Within r2SCAN, tetragonal Pt₇ScCa₂P₃ [#119] is found to have a bulk modulus B of 162 GPa.
trigonal TaTiN [#156] was studied in PBEsol, where its formation energy per atom equals -1.25 eV per atom.
Within r2SCAN, orthorhombic TaInBa₄O₈ [#65] is found to have a r2SCAN phonon thermal conductivity in the a direction at 300 K from Boltzmann transport theory of 3.57 W m-1 K-1, a κ_ph(300 K) parallel to b from the Peierls–Boltzmann equation at the r²SCAN level of 2.65 W m-1 K-1, a phonon thermal conductivity along the c axis at 300 K from r2SCAN Boltzmann transport calculations of 3.44 W m-1 K-1, a thermal-conductivity-weighted median phonon mean free path at 300 K from r2SCAN BTE calculations of 23.9 nm, a direction-averaged phonon thermal conductivity of the isotopically pure crystal at 300 K from the Boltzmann transport equation with r2SCAN of 3.22 W m-1 K-1 and a Γ_4ph/Γ_total of heat-carrying phonons at 300 K (r2SCAN, BTE) of 14.3 %.
triclinic Ni₂CuTeO₆ [#1] was studied in r2SCAN+U (remark: the magnetic order is undecided), where its magnetic moment per atom equals 0.10 μB per atom.
Within r2SCAN, the (001) facet of orthorhombic Ag₂Mg₂Li [#63] is found to have a workfunction of 3.83 eV.
Within Boltzmann transport with scattering in proportion to the density of states (r2SCAN's bands fitted to HSE06's, with spin-orbit coupling), tetragonal Al₂SiTe [#122] (temperature: 600, bands: hse06, doping: 19) is found to have an n-type Seebeck coefficient S (10¹⁹ cm⁻³, 600 K, DOS-proportional scattering) of -324 μV/K and a Seebeck coefficient at 600 K and a hole concentration of 10¹⁹ cm⁻³ (scattering rate proportional to the DOS) of 263 μV/K.
tetragonal YTlTe₄ [#125] was studied in HSE06, where its calculated E_g equals 0.54 eV.
enargite (Cu₃AsS₄) was studied in HSE06, where its phonon thermal conductivity along a at 300 K from the BTE with HSE06 force constants equals 3.57 W m-1 K-1, its b-axis lattice thermal conductivity at 300 K (HSE06, phonon BTE) equals 3.42 W m-1 K-1, its c-axis lattice thermal conductivity at 300 K from the Boltzmann transport equation with HSE06 equals 4.35 W m-1 K-1, its Λ at κ_cum/κ_L = 0.5 (HSE06 phonon BTE, 300 K) equals 93.2 nm, its mean phonon thermal conductivity κ_ph at 300 K for isotopically pure material (Boltzmann transport, HSE06) equals 3.79 W m-1 K-1 and its four-phonon scattering fraction for heat-carrying phonons at 300 K (BTE, HSE06) equals 13.2 %. Experiment gives it a thermal conductivity of 3.02 W/(m K) (300 K) and a thermal conductivity of 3.02 W/(m K) (enargite).